Computed values

According to PBEsol, Sr₂ScBiO₆ [R3̄] has a computed electronic band gap of 2.21 eV.

At the r2SCAN+D3(BJ) level, Ca₂MgSnN [P4/mmm] shows a computed electronic band gap of 0.00 eV.

Measurements on TeO2 (P41212) find an optical gap of 3.69 eV (from a Tauc plot for an indirect gap, at room temperature, by diffuse reflectance, on a powder). At the HISS level, TeO₂ [P4₂/mbc] shows a computed electronic band gap of 5.45 eV.

At the HSE06 level, NiCo₂Al₃ [P4/mmm] shows a computed electronic band gap of 0.00 eV.

At the PBEsol level, KNbO₃ [Amm2] shows a computed electronic band gap of 1.96 eV.

According to HISS, CsZn₄BiAs₂ [P4/mmm] (remark: doubtful) has a computed electronic band gap of 0.35 eV.

According to GW (G0W0 from r2SCAN), CuAgGa₂O₄ [P2/m] has a computed electronic band gap of 1.94 eV.

According to rMS-RPBEl, TaW4Mo [P-3m1] has a computed electronic band gap of 0.00 eV.